DFT results

With MACE-MPA-0 (machine-learned potential), we obtain for Ni1 O1 (Fm-3m, No. 225) (at a pressure of 15 GPa) a volume per atom of 8.9 Å3/atom. Measurements on Ni1 O1 (Fm-3m) at ambient pressure find a volume of 9.11 Å³/atom (diffraction).
Calculations on As2 Cu1 Ga1 Rb1 (P-4m2, No. 115) with DFT (LDA) yield a volume per atom of 24.9 Å3/atom.
Calculations on Hf3 O8 Zr1 (Amm2, No. 38) with optB88-vdW yield a volume per atom of 11.1 Å3/atom.
Calculations on Mo1 Se1 Te1 (P-3m1, No. 164) with DFT (LDA) yield a volume per atom of 21.8 Å3/atom.
With SevenNet-0 (machine-learned potential), we obtain for Cr1 N1 O4 (Cmcm, No. 63) (remark: doubtful: it relaxed to a cell whose proportions differ from the given one's by over 8%) a volume per atom of 12.1 Å3/atom.
Calculations on As2 Ni2 Sr1 (I4/mmm, No. 139) (ε_biax = +1.2% in the (001) plane) with DFT-PBE yield a volume per atom of 18.3 Å3/atom.
Calculations on C1 Sn2 (I4_1/amd, No. 141) with PBE+D3(BJ) yield a volume per atom of 18.4 Å3/atom.
With PET-OMat-S (machine-learned potential), we obtain for I1 Se8 Ta2 (I422, No. 97) (ε_biax = -0.8% in the (001) plane) a volume per atom of 28.0 Å3/atom.
With MACE-MPA-0 (machine-learned potential), we obtain for GaAs (R-3m) a volume per atom of 23.8 Å3/atom. In the lab, GaAs (F-43m) shows a volume of 22.59 Å³/atom (diffraction).
With DFT-PBE, we obtain for CuGe2 (I4/mcm) (started as I4/mcm) a volume per atom of 16.8 Å3/atom.
Calculations on Ge1 Ru2 Si1 (P2_1, No. 4) (uniaxial [100] strain of +1.5%) with DFT-PBEsol yield a volume per atom of 13.6 Å3/atom.
Calculations on Sr2SeSO6 (Pm) with DFT-PBEsol yield a volume per atom of 14.5 Å3/atom.
With DFT-PBEsol, we obtain for Al1 Ga1 P2 (Pmn2_1, No. 31) a volume per atom of 20.3 Å3/atom.
With DFT-PBEsol, we obtain for Sn2CSi (P3m1) (+1.2% uniaxial strain along [0001]) a volume per atom of 21.4 Å3/atom.
With PBE+D3(BJ), we obtain for As2 I2 Sb1 Ta1 (P3m1, No. 156) (at a pressure of 4 GPa) a volume per atom of 24.4 Å3/atom.
With PET-MAD-S 1.6+D3(BJ) (machine-learned potential), we obtain for InAl3O6 (R3) (-1.5% biaxial strain in the (10-10) plane) a volume per atom of 9.2 Å3/atom.